Ni3Si (space group Pm-3m), (111) plane strained biaxially by +2.4%; GFN1-xTB (tight binding); volume per atom: 12.9 Å^3/atom
FeCo2Pt2 (space group I4/mmm); MACE-MPA-0 (machine-learned potential); volume per atom: 13.2 Å^3/atom
C4HfSi3 (space group P3m1); MACE-MPA-0 (machine-learned potential); volume per atom: 12.0 Å^3/atom
KNi2Se2 (space group I4/mmm); DFT (PBEsol); volume per atom: 19.2 Å^3/atom [measured: volume 20.49 Å³/atom (diffraction)]
WC-type MoN (space group P-6m2), [1-100] axis strained uniaxially by -1%; r2SCAN meta-GGA; volume per atom: 10.1 Å^3/atom [measured: unstrained MoN (P63mc): volume 10.01 Å³/atom (diffraction)]
SSe2Sn4Te (space group Pm); rev-vdW-DF2; volume per atom: 28.1 Å^3/atom
STeW (space group Pm), [010] axis strained uniaxially by -3%; PBE+D3(BJ); volume per atom: 21.1 Å^3/atom
C3Si (space group R3m); DFT (PBE); volume per atom: 8.2 Å^3/atom
Mg2Mn3AlSe8 (space group R-3m); MACE-MPA-0 (machine-learned potential); volume per atom: 23.1 Å^3/atom
half-Heusler CuMgSb; r2SCAN meta-GGA; volume per atom: 19.7 Å^3/atom [measured: volume 19.55 Å³/atom (diffraction)]
Ni2RuSi8V (space group P4/mmm); DFT (PBE); volume per atom: 14.3 Å^3/atom
TiWTaC3 (space group P3m1), -1% biaxial strain in the (0001) plane; DFT (PBEsol); volume per atom: 10.3 Å^3/atom
Se8W3Zr (space group Pmm2), [001] axis strained uniaxially by -0.5%; GFN1-xTB (tight binding); volume per atom: 19.9 Å^3/atom
GeSe2Sn (space group R-3m); PET-OMAD-S (machine-learned potential); volume per atom: 23.8 Å^3/atom
MoS3TeW (space group P3m1); PET-OMat-S+D3(BJ) (machine-learned potential); volume per atom: 19.0 Å^3/atom
As4B2Ga3Sb (space group R3m), (0001) plane strained biaxially by +2%; PET-OMAD-S (machine-learned potential); volume per atom: 20.4 Å^3/atom